SnGe₄STe₄ (#8), Sb_Te (site 2 of 4), substituted fraction x = 1/12 | LDA | theoretical largest energy gap near the Fermi level: 0.255 eV | theoretical electronic gap between occupied and empty levels: 0.000 eV
MgSnGeSiN₄ (#1) | SevenNet-0 (machine-learned potential) | mean atomic volume: 13.0 Å³/atom
scandium aluminate (#161), (112̄0) face, d_slab = 5.1 Å | GGA-PBEsol | surface energy per unit area: 1.52 J/m2
Na₃TlTe₃ (#221) | r²SCAN | mean atomic volume: 35.1 Å³/atom
strontianite (SrCO3) (Pnma), (001) surface, 12.8 Å film | PBE+D3 (remark: doubtful: it includes the strain energy of another functional's geometry) | surface energy per unit area: 0.86 J/m2
PtCu3Al6 (P3m1), neutral Al-on-Cu antisite (site 2 of 3), 30-atom cell | GGA-PBEsol | density of states N(E) averaged over approximately EF ± 0.4 eV: 0.275 states/eV per atom
InAlN₂ (#156), (112̄0) face, d_slab = 9.9 Å | HSE06@PBE | theoretical energy band gap: 2.08 eV; vs measured: Al0.5In0.5N (alloy, wurtzite, P63mc): optical gap = 2.56 eV (film, sputtered on sapphire, degenerate n-type 10^20-10^21 cm-3, Burstein-Moss shifted)
dhcp silver, (0001) face, d_slab = 16.3 Å | SCC-DFTB (tight binding) | surface energy per unit area: 1.06 J/m2; vs measured: Ag (Fm-3m): mean surface energy = 1.1 J/m² (at the melting point)
CaHfAs₂ (#166), V_Ca (q = 0), biaxially strained by -0.5% in the (0001) plane ({111} in cubic notation), cell of 28 atoms, elemental reference states | GGA-PBE | formation energy: 3.64 eV
alpha′-Ag₃In (#221), Cd_In, substituted fraction x = 1/8 | GGA-PBEsol | length of lattice vector a: 4.134 Å | mean dopant-site bond length (CN = 12): 2.918 Å | relative change in volume per atom: -0.181 %
β-LiAsSe₂ | PET-OMat-S (machine-learned potential) | mean atomic volume: 22.7 Å³/atom; vs measured: volume = 21.74 Å³/atom (100 K, diffraction)
TaNbW12 (Cmmm) | GFN1-xTB (tight binding) | B0: 287 GPa
CsMn2P2 (I4/mmm), (101) surface, 10.9 Å film | GGA-PBEsol | nearest-neighbor distance averaged over all atoms: 2.472 Å | film thickness (nucleus to nucleus): 9.637 Å | minimum atomic pair distance r_min: 2.190 Å
cubic perovskite lithium barium fluoride, Fᵢ (q = 0), supercell of 40 atoms | GGA-PBE | theoretical largest energy gap near the Fermi level: 5.306 eV | theoretical electronic gap between occupied and empty levels: 0.816 eV; vs measured: undoped LiBaF3 (Pm-3m): band gap = 9.8 eV
PtPBr (P3m1), neutral Br-on-Pt antisite, 27-atom cell, from the pure elements | r2SCAN+D3(BJ) | formation energy: 1.35 eV
Pb₅Se₄Te (#12), (100) face, d_slab = 18.9 Å | GGA-PBEsol | electron affinity: 4.04 eV
TiWC₂ (#166), (112̄0) face, d_slab = 9.1 Å | LDA | work function Φ: 4.53 eV
HfSnO₄ (#14) | PBE0@PBE | theoretical energy band gap: 4.85 eV
TiGeSi (#15) | MACE-MPA-0 (machine-learned potential) | formation energy per atom: -0.46 eV atom⁻¹
ZrTiO4 (Pc) | GGA-PBE | formation energy per atom: -3.21 eV atom⁻¹; vs measured: ZrTiO4 (Pbcn): formation enthalpy = -2024.1 kJ/mol (298 K)
lead tetrafluoride (#139), two-dimensional (2D) nanosheet, 1L | r2SCAN+D3(BJ) | me*: 0.98 mₑ
GeSi₃H, two-dimensional (2D) nanosheet, Br-terminated in place of the outermost H | GGA-PBE | electron affinity: 4.77 eV
CdZn3O4 (P3m1), neutral Zn-on-Cd antisite (site 2 of 2), 48-atom cell, from the pure elements | r2SCAN+D3(BJ) | formation energy: -1.20 eV
SiGe₂N₄ (#227) | PBE+D2 (remark: doubtful: it includes the strain energy of another functional's geometry) | energy of mixing ΔE_mix (reference states: Ge₃N₄ and Si₃N₄, both in space group Fd3̄m): 89.04 meV/atom